Computed values

Calculations on ordered GeSe0.5Te0.5 in P4/mmm with PET-MAD-S 1.6 (machine-learned potential) yield a B_0 of 56 GPa. As measured, GeSe0.5Te0.5 (alloy, R3m) has a bulk modulus of 43 GPa (synchrotron powder XRD in a diamond anvil cell). Calculations on NaLaHfTiO6 in F-43m with r²SCAN yield an E_form of -3.43 eV/atom. With SevenNet-0 (machine-learned potential), we obtain for bcc Nb (under an applied pressure of 15 GPa) a volume per atom of 17.0 Å³/atom. Experimentally, Nb (Im-3m) at ambient pressure has a volume of 18.56 Å³/atom (diffraction). Calculations on BaAl4 in I4/mmm (+0.75% uniaxial deformation along [001]) with r²SCAN yield a mean transverse normal strain of -0.207 %. Calculations on B1 LiF with r²SCAN yield a volume per atom of 7.9 Å³/atom. When it is measured, the volume is 8.17 Å³/atom (diffraction). With PBE0@PBE, we obtain for K4SnS4 in P-43m (ε_biax = -0.75% in the (001) plane) a calculated E_g (direct) of 3.616 eV. With MACE-MPA-0 (machine-learned potential), we obtain for Ba3ZrSn2O9 in P4/mmm (remark: without LO-TO splitting) a highest Γ-point phonon frequency of 657 cm-1. With LDA, we obtain for Al3PAs2 in C222 a directional harmonic mean hole mass ⟨1/m_h*⟩⁻¹ of 0.251 m0. With PBE, we obtain for TaTiSi4 in Amm2 (lattice fixed to that of ZrTiSi4) a nearest-neighbor distance averaged over all atoms of 2.558 Å and an avg. NN distance at the Ta site (10 neighbors) of 2.772 Å. With PBEsol, we obtain for ordered Ga0.75Al0.25P0.5As0.5 in Fmm2 an E_form of -0.38 eV/atom. With PBEsol, we obtain for Ni3Sn4 in C2/m (ε_biax = +0.5% in the (001) plane) an a-axis lattice constant of 12.18 Å, a lattice parameter b of 4.054 Å, a lattice parameter c of 5.167 Å, a calculated density of 8.789 g/cm^3, a nearest-neighbor distance averaged over all atoms of 2.573 Å and a smallest first-neighbour distance of nickel of 2.525 Å. Experiment gives Ni3Sn4 (C2/m) a = 12.214, b = 4.06, c = 5.219 Å (diffraction, on the paper's own axes). Experiment gives unstrained Ni3Sn4 (C2/m) a density of 8.65 g/cm³ (298 K). Calculations on Fe3AuZn2 in P-3m1 with PBEsol yield a net spin moment of 1.20 μB/atom. With PBE, we obtain for ZrWO2 in P-6 an E_form of -1.42 eV/atom. With MACE-MPA-0+D3(BJ) (machine-learned potential), we obtain for ordered Cd0.5Zn0.5Te in P63mc a volume per atom of 31.8 Å³/atom. With PBE, we obtain for InNiAu2Sn2 in Immm a volume per atom of 20.3 Å³/atom. With HSEsol, we obtain for Na2O in Pn-3m a calculated E_g (direct) of 1.804 eV. With LAK, we obtain for CoB in P63/mmc a volume per atom of 8.2 Å³/atom. When CoB (Pnma) is measured, the volume is 7.86 Å³/atom (diffraction). Calculations on ordered Sn0.75Si0.25Te2 in P-3m1 with LAK (remark: doubtful: it includes the strain energy of another functional's geometry) yield an E_form of 0.13 eV/atom. With MACE-MPA-0 (machine-learned potential), we obtain for ZrO2 in P42/nmc (+3% biaxial strain in the (001) plane) a volume per atom of 12.3 Å³/atom. Experiment gives unstrained ZrO2 (P42/nmc) a volume of 11.16 Å³/atom (diffraction). Calculations on a free-standing 2D crystal of WAsBr (ε_biax = -0.5% in plane) with r²SCAN yield a work function of 4.50 eV. Calculations on LaLuAl2O6 in Imm2 with PBE (remark: without LO-TO splitting) yield a highest Γ-point phonon frequency of 721 cm-1. With PBEsol, we obtain for MgAl in P2/m (-0.5% uniaxial strain along [001]) an E_strain of 0.115 meV/atom and an applied uniaxial stress (σ > 0 for tension) of -0.229 GPa. With PBE, we obtain for akimotoite (MgSiO3) in R-3 (remark: doubtful: it includes the strain energy of another functional's geometry) an E_form of -2.64 eV/atom. When it is measured, the formation enthalpy is -1486.6 kJ/mol (ilmenite, 298.15 K). With HSE06@PBE, we obtain for ordered Mg0.5Cd0.5In0.5Ga1.5O4 in R3m a calculated band gap E_g of 3.49 eV.